DFT results

With DFT-PBE, we obtain for Co3NiSi8 (R-3m, #166) (-3% [1-100] uniaxial strain) an average volume per atom of 12.8 A^3/atom.

With DFT-PBEsol, we obtain for rocksalt ScN an average volume per atom of 11.1 A^3/atom. Experiment gives it a volume of 10.94 Å³/atom (diffraction).

Calculations on NbCoPb (F-43m) (+3% biaxial strain in the (110) plane) with DFT-PBEsol yield an average volume per atom of 18.3 A^3/atom.

With PET-OMAD-S (machine-learned potential), we obtain for rhombohedral Al4C3 (R-3m, #166) (under biaxial strain of +1.5% in the (0001) plane) an average volume per atom of 11.8 A^3/atom. When unstrained Al4C3 (R-3m) is measured, the volume is 11.42 Å³/atom (diffraction).

Calculations on SnSiGe2 (Cm, #8) (under biaxial strain of -1% in the (001) plane) with DFT-PBE yield an average volume per atom of 25.3 A^3/atom.

Calculations on Mg4PI5 (P-62m, #189) with optB88-vdW yield an average volume per atom of 35.7 A^3/atom.

With DFT-PBEsol, we obtain for YInN2 (P3m1, #156) an average volume per atom of 16.8 A^3/atom.

With PET-OMat-S (machine-learned potential), we obtain for Sn2CdHgTe4 (Cm) an average volume per atom of 34.4 A^3/atom.

With DFT-PBEsol, we obtain for PbZnSeTe (R3m, #160) an average volume per atom of 25.4 A^3/atom.

With PET-OMAD-S+D3(BJ) (machine-learned potential), we obtain for Mg5Zn3O8 (R3m, #160) (under biaxial strain of -2.25% in the (0001) plane) an average volume per atom of 9.0 A^3/atom.

Calculations on BaSnO2 (R3m, #160) with MACE-MPA-0 (machine-learned potential) yield an average volume per atom of 21.5 A^3/atom.

Calculations on Cd4S3Se (R3m, #160) (under biaxial strain of +2% in the (0001) plane) with PET-OMat-S+D3(BJ) (machine-learned potential) yield an average volume per atom of 26.6 A^3/atom.

Calculations on SiGe (R3m, #160) with GFN1-xTB (tight binding) yield an average volume per atom of 23.1 A^3/atom.

With rigid-ion Morse (force field), we obtain for ZrGeSi2O8 (C2, #5) an average volume per atom of 16.1 A^3/atom.

With DFT (LDA), we obtain for Cd2SnSe3 (P-3m1, #164) an average volume per atom of 23.0 A^3/atom.

Calculations on Sr2FeVO6 (P4/mmm) with DFT-PBEsol yield an average volume per atom of 11.0 A^3/atom.

Calculations on ScInYN3 (P-3m1, #164) with DFT-PBE yield an average volume per atom of 13.1 A^3/atom.

With optB88-vdW, we obtain for BaAuInAs2 (P3m1, #156) (-1.5% [0001] uniaxial strain) an average volume per atom of 28.8 A^3/atom.

Calculations on hcp La with CHGNet 0.3.0 (machine-learned potential) yield an average volume per atom of 37.7 A^3/atom. In the lab, La (Fm-3m) shows a volume of 37.13 Å³/atom (diffraction).

Calculations on MgCd2CoO4 (P3m1, #156) with DFT-PBEsol (remark: not the ground state) yield an average volume per atom of 13.7 A^3/atom.

Calculations on IrMoNi2Si4 (Pm, #6) with PET-OMat-S (machine-learned potential) yield an average volume per atom of 13.4 A^3/atom.

Calculations on BiIr2NbS8 (Pmn21, #31) (under biaxial strain of -1% in the (001) plane) with PET-MAD-S 1.6+D3(BJ) (machine-learned potential) yield an average volume per atom of 20.3 A^3/atom.

With PET-OMAD-S (machine-learned potential), we obtain for Cu7Al (P2/m, #10) an average volume per atom of 11.7 A^3/atom.

Calculations on Ag2GeO2 (C2/c, #15) (+2% [001] uniaxial strain) with MACE-MPA-0 (machine-learned potential) yield an average volume per atom of 16.6 A^3/atom.

Calculations on bronze-phase TiO2 (under biaxial strain of -0.75% in the (100) plane) with DFT-PBEsol yield an average volume per atom of 11.8 A^3/atom. Experimentally, unstrained TiO2 (P42/mnm) has a volume of 10.38 Å³/atom (diffraction).

With DFT-r2SCAN, we obtain for hexagonal Ni2In (P63/mmc) an average volume per atom of 13.7 A^3/atom. Measurements on it find a volume of 13.56 Å³/atom (diffraction).

Calculations on TaRuRhCo (Pmmm, #47) (-1.5% [010] uniaxial strain) with PET-OMat-S (machine-learned potential) yield an average volume per atom of 13.8 A^3/atom.

Calculations on CaPbZr2O6 (P4mm, #99) with DFT-PBEsol yield an average volume per atom of 14.2 A^3/atom.

With r²SCAN+rVV10, we obtain for TcN (P63/mmc, #194) an average volume per atom of 9.6 A^3/atom.

Calculations on Sc2BN3 (P-3m1, #164) with DFT (LDA) yield an average volume per atom of 9.0 A^3/atom.

Calculations on CuAuRe2O8 (I-4, #82) with PET-MAD-S 1.6 (machine-learned potential) yield an average volume per atom of 13.7 A^3/atom.

With DFT-PBE, we obtain for Heusler Co2MnGa (Fm-3m) (-1.5% uniaxial strain along [110]) an average volume per atom of 11.6 A^3/atom.